Compound, Space group, Functional, Atomic volume [Å3/atom], observed
OsReTa₂, Fm3̄m, r2SCAN meta-GGA, 16.0, -
AgBi₂Na₃O₆, C2, HSE06 hybrid DFT, 13.9, -
Ga₃NiPt₄, Pbam, DFT (PBE), 14.7, -
Rb2As2Te, P21, HSE06 hybrid DFT, 37.7, -
Mg₄Ni₂O₈Si, I4/mmm, r2SCAN+U, 9.5, -
thallium dilead pentabromide, I4/mcm, r2SCAN+rVV10, 30.7, -
Ca₃Fe₉O₁₆, Cm, r2SCAN+U, 11.9, -
Au3TaSe4, P-43m, r2SCAN+rVV10, 27.2, -
B₂BrY, I4/mmm, DFT (PBE), 19.2, -
manganese pyroarsenate, P3̄1m, r2SCAN meta-GGA, 14.5, "Mn2As2O7 (C2/m): volume 12.57 Å³/atom (295 K, diffraction)"
BaCu₂Te₂, I4/mmm, DFT (PBE), 26.2, -
CuF₆K₂Li, Fm3̄m, r2SCAN meta-GGA, 12.3, -
Ac₃NS₃, Pmmn, r2SCAN meta-GGA, 28.4, -
AgPt₂Re, R3̄m, r2SCAN meta-GGA, 15.4, -
Hg₃S₄Tl₂, C2/c, r2SCAN+rVV10, 26.0, "volume 25.07 Å³/atom (293 K, diffraction)"
O₄PbTa, Cc, r2SCAN+rVV10, 13.0, -